Simulation summary

[r²SCAN] germanium oxide (I-4): volume = 17.1 Å³ per atom [experiment: GeO2 (P42/mnm): volume 9.21 Å³/atom (diffraction)]
[PET-MAD-S 1.6 (machine-learned potential)] Nb2Ru5Ir (Amm2): volume = 14.6 Å³ per atom
[r²SCAN] FeNi7 (Fm-3m), keeping the FePd7 lattice: density of states within about 0.2 eV of the Fermi level = 1.165 states/eV per atom, spin polarisation near the Fermi level = -67.72 %, largest spin moment on one atom = 3.465 μB
[r2SCAN+rVV10] Zr2NbRuN4 (Pmm2): volume = 11.6 Å³ per atom
[r²SCAN] Cu3In (Pm-3m): density = 9.168 g/cm³, mean distance to the nearest neighbour = 2.694 Å, lattice constant a = 3.810 Å, mean distance from the In site to its 12 nearest neighbours = 2.694 Å
[LDA] tetraindium triselenide (R-3m): density of states within about 0.2 eV of the Fermi level = 0.419 states/eV per atom
[PBEsol] CdBeSe2 (Cm): volume = 21.9 Å³ per atom
[optB86b-vdW] TiCu (Pmma): net magnetic moment = 0.13 μB per atom
[r2SCAN+D3(BJ)] KNa5H4F2 (Cm): mean electronic relative permittivity = 2.474, long-wavelength refractive index (mean over directions) = 1.573
[BLYP] Mg6CuAg (I4/mmm): density of states within about 0.2 eV of the Fermi level = 0.337 states/eV per atom
[AM05] NiAuAgIn (I-4m2): volume = 15.9 Å³ per atom
[HSE06] Cs2PbZn2Se3S (Cm) (remark: doubtful: two programs disagree under PBEsol): lattice constant a = 16.36 Å
[r²SCAN] ZnAlPO (Pca21): density = 3.727 g/cm³, mean distance to the nearest neighbour = 2.000 Å, lattice constant a = 6.090 Å, lattice constant b = 6.971 Å, lattice constant c = 5.849 Å, mean distance from the P site to its 4 nearest neighbours = 2.326 Å
[AM05] CaH4S2Br2 (C2/m): volume = 23.3 Å³ per atom
[r²SCAN] MgCdSi2P4 (I-4): volume = 21.0 Å³ per atom
[LDA] FeGa (Pm-3m): formation energy = -0.23 eV per atom